Computed values

Task: estimate the r2SCAN result for the (10-13) surface of Sc2Re3Al in P63/mmc.
Answer: surface formation energy 2.42 J/m^2

Task: estimate the r2SCAN result for YBi4 in R-3m.
Answer: E_f -0.12 eV atom⁻¹

Q: What does r2SCAN give for trigonal B1 C2 Nb1 O1 Ti2 in P-3m1?
A: The total magnetic moment per atom is 0.00 Bohr magnetons per atom.

Q: What does r2SCAN give for a (301)-oriented surface of quadruple perovskite BiMn7O12 in C2/m?
A: The surface formation energy is 1.08 J/m^2.

Q: What does HSE06 give for ZnSnTeO6 in Pbcn?
A: The atomic volume is 11.3 A^3/atom.

Q: What does r2SCAN give for Sr2ScV2O9 in P21/m?
A: The computed band gap is 0.88 eV.

Task: estimate the r2SCAN result for the (110) surface of CaPt12Zn3 in Im-3m.
Answer: surface formation energy 1.74 J/m^2

Q: What does r2SCAN give for Co2HfAl in Fm-3m?
A: The maximum local magnetic moment is 1.18 Bohr magnetons, the magnetization is 0.00 T, the Fermi-level spin polarization magnitude is 0.00 % and the energetic preference for ferromagnetism over the lowest-lying alternative ordering is -37 meV per magnetic atom.
As measured, it has a saturation moment per atom of 0.205 μB.

Q: What does r2SCAN give for a (001)-oriented surface of monoclinic Ba2 O6 Rb1 Re1 in P2_1/c?
A: The IP is 3.93 eV.

Task: estimate the r2SCAN result for CuMnS2 in R3m.
Answer: atomic volume 17.0 A^3/atom

Task: estimate the r2SCAN result for Pb2YSbO6 in R3.
Answer: total magnetic moment per atom 0.00 Bohr magnetons per atom

Q: What does HSE06 give for Cu21Mn3Si3O12(PO4)5 in P3?
A: The computed band gap is 1.92 eV.

Q: What does r2SCAN give for PbTiI6 in P-3m1?
A: The r2SCAN electronic dielectric constant is 4.44.

Task: estimate the r2SCAN result for monoclinic Ba2 Ca3 N6 Si2 in C2/m.
Answer: total magnetic moment per atom 0.00 Bohr magnetons per atom

Task: estimate the r2SCAN result for Zn5BeGa2Al10O24 in C2.
Answer: D_calc 4.77 g/cm³, formation energy with respect to competing phases 21 meV/atom and E_coh 5.66 eV atom⁻¹

Task: estimate the r2SCAN result for tetragonal Bi3 K8 O24 Pa5 in P4/m.
Answer: D_calc 6.57 g/cm³, formation energy with respect to competing phases 19 meV/atom and E_coh 5.41 eV atom⁻¹

Task: estimate the HSE06 result for monoclinic Al1 In1 N4 Ti1 Zn1 in Pc.
Answer: computed band gap 3.70 eV

Q: What does r²SCANh give for triclinic Ge6 Ir1 Nb1 O24 Zn8 in P-1?
A: The atomic volume is 9.5 A^3/atom.

Q: What does HSE06 give for orthorhombic Cr1 O8 Ti3 in Cmmm?
A: The E_f is -2.83 eV atom⁻¹.

Q: What does r2SCAN give for tetragonal Al1 Co2 Li1 in I4/mmm?
A: The D_calc is 5.39 g/cm³, the formation energy with respect to competing phases is 198 meV/atom, the E_coh is 3.73 eV atom⁻¹ and the total DOS at the Fermi energy is 0.26 per eV per atom.

Task: estimate the PBEsol+U+V result for wolframite-type MnMoO4 in P2/c (element: Mn).
Answer: average linear-response Hubbard U 7.50 eV, average metal–ligand intersite Hubbard V from linear response 1.17 eV and d-projected weight at the valence-band maximum (VBM) within PBEsol+U+V 23 %

Task: estimate the r²SCAN+rVV10 result for orthorhombic Li3 Sb1 Se4 in Pmn2_1.
Answer: G-modulus 11 GPa and Young modulus 28 GPa

Task: estimate the the study of doping limits (r²SCAN, against HSE06's band edges) result for Bi2Ti4O11 in C2/c.
Answer: n-type dopability limit below the conduction-band minimum (CBM) 0.55 eV and E_pin(p-type) − E_VBM 1.52 eV

Task: estimate the r²SCAN+rVV10 result for trigonal N13 Ti12 in P-3m1.
Answer: computed band gap 0.00 eV